Simulation summary

AuCsC$_{2}$(110) slab [P4/mmm], 13.4 Å film
functional: HSEsol
calculated smallest direct gap: 2.694 eV

HfPbO$_{3}$(110) slab [C2/m], 7.5 Å film
functional: r2SCAN
calculated smallest direct gap: 3.470 eV
measured: bulk HfPbO3 (perovskite, Pbam): band gap = 3.4 eV (optical measurement)

CuBSe$_{2}$(010) slab [Pna2$_{1}$], 7.3 Å film
functional: HSE06
calculated smallest direct gap: 2.750 eV

RbSrCl2Br [P4/mbm, No. 127], (100)-oriented surface, 3.8 Å thick
functional: GW (G0W0 from r2SCAN)
remark: doubtful
calculated smallest direct gap: 7.654 eV

CuYS$_{2}$(001) slab [P2$_{1}$2$_{1}$2$_{1}$], 12.4 Å film
functional: HSE06
calculated smallest direct gap: 2.151 eV

ordered CdSe$_{0.8}$Te$_{0.2}$ [I-4]
functional: HSE06
calculated smallest direct gap: 1.434 eV
measured: CdSe0.8Te0.2 (alloy, P63mc): band gap = 1.56 eV (film, optical absorption)

ZnAgPS$_{4}$(100) slab [I-4], 8.5 Å film
functional: HSE06
calculated smallest direct gap: 3.577 eV
measured: bulk ZnAgPS4 (Pna21): optical gap = 2.76 eV (at an unstated temperature)

ordered Mg$_{0.5}$Cd$_{0.25}$Zn$_{0.25}$O(11-20) slab [P3m1], 5.0 Å film
functional: HSEsol
calculated smallest direct gap: 3.086 eV

RuSbAs [P2$_{1}$/c]
functional: HISS+SOC
calculated smallest direct gap: 1.355 eV

InAl4P2As3 [Imm2], (100) surface, 8.0 Å film
functional: HSE06
calculated smallest direct gap: 1.992 eV

K$_{2}$RbP(110) slab [Fm-3m], 11.2 Å film
functional: HISS
calculated smallest direct gap: 0.887 eV

YTeBr [Pmmn]
functional: HSE06+D3
calculated smallest direct gap: 2.189 eV

Sn$_{3}$S$_{5}$Se [P31m], nanosheet, 1 layer
functional: HSE06+D3
calculated smallest direct gap: 2.619 eV
hole mass (harmonic mean over directions): 0.453 m_e

Re2SSe2Te [P-1], 2D slab, 2 monolayers
functional: GW (G0W0 from r2SCAN)
calculated smallest direct gap: 2.023 eV

TlRb$_{2}$Br$_{3}$(001) slab [Immm], 7.2 Å film
functional: HSE06
calculated smallest direct gap: 4.395 eV

ordered In$_{0.5}$GaAl$_{0.5}$O$_{3}$ [R-3]
functional: HSE06
calculated smallest direct gap: 4.686 eV
hole mass (harmonic mean over directions): 1.715 m_e